Computed values

Within PET-OMat-S (machine-learned potential), SrCu2O3 (space group #65) (at 1.5 GPa) is found to have a mean atomic volume of 13.4 Å3/atom.
Within MACE-MPA-0 (machine-learned potential), CdZnSeTe (space group R3m) (+2.4% biaxial strain in the (10-10) plane) (remark: without LO-TO splitting) is found to have an ω_max(Γ) of 152 1/cm.
zinc-blende AlAs (space group F-43m) was studied in DFT (PBE), where its average ε∞ equals 9.540, its static refractive index n(0) averaged over directions equals 3.089 and its birefringence Δn (ne − no) equals 0.000. In the lab, AlAs (F-43m) shows an electronic permittivity of 8.16 (sphalerite, extrapolated to high frequency) and a refractive index of 3.18 (at the band-gap energy).
bcc molybdenum was studied in r2SCAN meta-GGA, where its mean atomic volume equals 15.7 Å3/atom. Experiment gives Mo (Im-3m) a volume of 15.59 Å³/atom (diffraction).
GeGa2Sb2Te7 (space group P-3m1) was studied in MS2 (remark: doubtful: it includes the strain energy of another functional's geometry), where its formation energy per atom equals -0.13 eV per atom.
La4FeCuO8 (space group Cmmm) (+1.6% biaxial strain in the (010) plane) was studied in PET-OMat-S (machine-learned potential), where its mean atomic volume equals 15.1 Å3/atom.
fcc iridium (space group #225) was studied in DFT (PBE), where its C44 equals 257.1 GPa, its Poisson's ratio (Hill) equals 0.238, its isotropic aggregate VP equals 5.405 km/s, its transverse sound velocity vt of the polycrystalline aggregate equals 3.171 km/s and its θD from elastic constants equals 429.5 K. In the lab, it shows a C44 of 256 GPa (single crystal, 300 K), a Poisson's ratio of 0.26 (fcc, 293 K), a longitudinal speed of sound of 5.416 km/s (cubic, 0 K), a transverse speed of sound of 3.14 km/s (cubic, 0 K) and a Debye temperature of 425 K (A1).
CaCu5-type lanthanum pentanickel was studied in r2SCAN meta-GGA, where its density equals 8.559 g/cc, its avg. NN distance rNN equals 2.507 Å, its unit cell dimension a equals 4.956 Å, its c equals 3.944 Å and its Ni-site bond distance averaged over the first neighbor shell equals 2.450 Å. Experimentally, it has a density of 8.27 g/cm³ (CaCu5 type, calculated from unit cell) and a = 5.017, c = 3.982 Å.
Within mBJ, Pb3Ta2O8 (space group #5) is found to have a theoretical minimum vertical band gap of 4.183 eV.
HfOS (hafnium oxysulfide) (space group #198) was studied in PET-MAD-S 1.6 (machine-learned potential), where its mean atomic volume equals 15.2 Å3/atom.
Within PET-OMat-S+D3(BJ) (machine-learned potential), a 2D sheet of Pt3SeS5 (biaxial in-plane strain ε = +1.5%) is found to have a total energy per atom referenced to zero strain of 5.164 meV atom⁻¹ and an average in-plane stress σ2D (+ tensile, − compressive) of 1.445 N/m.
Within r2SCAN meta-GGA, YLaAl2O6 (space group #14) is found to have a density of 4.739 g/cc, an avg. NN distance rNN of 1.851 Å, a unit cell dimension a of 5.271 Å, a b-axis lattice constant of 5.375 Å, a c of 10.57 Å and a conventional-cell β of 117.9 °.